LDA+SOC gives intermetallic Hf3Fe [P4/mmm] a theoretical bandgap of 0.00 eV.
rVV10 gives InGaSSe [R3m] ((0001) biaxial strain, ε = -1.6%) an average volume per atom of 25.8 A^3/atom.
DD-r²SCANH gives monoclinic ferrocene (C10H10Fe) (P = 2 GPa) a theoretical E_g^dir of 6.811 eV.
AM05 gives PdPtGe [P63mc] a near-Fermi-level density of states (DOS, window half-width ≈ 0.2 eV) of 0.348 states/eV per atom.
GGA-PBEsol predicts that RbZnP (rubidium zinc phosphide) [P-6m2] (remark: doubtful) has an ε_s of 11.9.
GGA-PBEsol gives AgInSeTe [R3m] ((0001) biaxial strain, ε = +2.4%) (remark: doubtful) an avg. Fermi velocity v_F of 3.378 10⁵ m/s.
rev-vdW-DF2 gives SeO3 [P-421c] an optical transition energy (median) of 6.772 eV.
GGA-PBEsol predicts that MnPd2PtNi4 [P4/mmm] has an elastic constant C11 of 282.0 GPa, an elastic constant C12 of 166.8 GPa, an elastic constant C13 of 165.7 GPa, an elastic constant C33 of 256.2 GPa, an elastic constant C44 of 122.8 GPa and a Poisson's ratio (Hill) of 0.310.
HSE predicts that intermetallic Eu2PtCuAl4 [Amm2] has a formation enthalpy of -0.63 eV per atom.
LDA predicts that intermetallic CrRuIr2 [P4/mmm] (remark: doubtful: it includes the strain energy of another functional's geometry) has a formation enthalpy of -0.08 eV per atom.
HSE gives 4H-zinc sulphide (+1% (11-20) biaxial strain, out-of-plane dimension fixed) an average distance from each atom to its closest neighbor of 2.362 Å, a min. S–1NN distance of 2.362 Å and a maximum distance from S to its first-shell neighbors of 2.374 Å.
GGA-PBEsol gives intermetallic AuZn5 [Cmmm] (remark: doubtful: two programs disagree under PBEsol) an index of refraction n for 193 nm light of 0.553.
GGA-PBEsol predicts that Fe2Co3Ge (iron cobalt germanide) [P-3m1] has an average volume per atom of 11.3 A^3/atom.
vdW-DF2 predicts that BaBi2O4 (barium bismuth oxide) [R-3m] has a min. optical phonon freq. at Γ (imag. as negative) of 44.39 cm^-1.
PET-MAD-S 1.6 (machine-learned potential) predicts that intermetallic La3RuGa [Fmmm] has a bulk modulus of 58 GPa.
r²SCAN predicts that Ca2CeAgS4 (calcium cerium silver sulfide) [P2/m] has a net magnetization of 0.12 Bohr magnetons per atom.
HSE predicts that WPtGe [Pnma] (remark: doubtful: the cell's symmetry or starting geometry may have kept it from a lower structure) has a formation enthalpy of 0.01 eV per atom.
GGA-PBEsol gives intermetallic RhNi2Cu5 [C2/m] a formation enthalpy of 0.05 eV per atom.
As measured, unstrained MoTe2 (P63/mmc) has a band gap of 1.0 eV (indirect, bulk). DD-r²SCANH gives α-molybdenum ditelluride (shear strain of +3% between the [11-20] and [0001] directions) a theoretical bandgap of 1.13 eV.
vdW-DF2 predicts that intermetallic Ti3Sn [Pmmn] (+1% [001] uniaxial strain) has a near-Fermi-level density of states (DOS, window half-width ≈ 0.2 eV) of 1.162 states/eV per atom.
SevenNet-0 (machine-learned potential) predicts that Ti5FeSn2O (titanium iron tin oxide) [Cm] has a bulk modulus of 119 GPa.
PET-MAD-S 1.6 (machine-learned potential) predicts that Sn3Pb3C4Ge2 [Pmm2] has an average volume per atom of 21.2 A^3/atom.
PET-OMat-S (machine-learned potential) gives V3GaC2 (vanadium gallium carbide) [P63/mmc] a bulk modulus of 179 GPa.
r²SCANh predicts that In2Ga2PSb3 [P3m1] ((0001) biaxial strain, ε = -2.4%) (remark: doubtful) has a theoretical bandgap of 0.16 eV.
Experiment gives LaHfNO2 (Pnma) at ambient pressure a band gap of 3.35 eV. optB88-vdW gives LaHfNO2 [Imma] (P = 2.5 GPa) a theoretical E_g^dir of 2.275 eV.
GGA-PBEsol predicts that Ni3Pd [Imm2] has an average volume per atom of 11.6 A^3/atom.
rev-vdW-DF2 predicts that In3GaTe2Se2 [R3m] (+2.4% (0001) biaxial strain, out-of-plane dimension fixed) has a total energy per atom referenced to zero strain of 7.903 meV per atom and an average in-plane stress (tensile positive) of 1.629 GPa.
HSEsol predicts that SbAs5S3Se6 [Cm] (+3% [100] uniaxial strain) has a theoretical bandgap of 0.90 eV.
r²SCAN+rVV10 gives PtS2F2 [C2/m] (P = 4.5 GPa) a lattice parameter b of 3.121 Å, a c of 8.308 Å, a mass per unit volume of 5.993 g/cm^3, an average distance from each atom to its closest neighbor of 1.959 Å, a min. Pt–1NN distance of 2.017 Å and a maximum distance from Pt to its first-shell neighbors of 2.017 Å.
Experiment gives SiC (phase not stated) a formation enthalpy of -65.3 kJ/mol (298 K, marked uncertain). rev-vdW-DF2 gives SiC (silicon carbide) [Imm2] a formation enthalpy of 0.79 eV per atom.
MS-B86bl predicts that In3Al2B3P8 [P222] ((010) biaxial strain, ε = +1%) has a harmonic mean of the directional hole effective masses of 0.273 m₀, a total energy per atom referenced to zero strain of 1.823 meV per atom and an average in-plane stress (tensile positive) of 1.604 GPa.
vdW-DF predicts that intermetallic Y3PtLi2 [P-3m1] has an average volume per atom of 23.2 A^3/atom.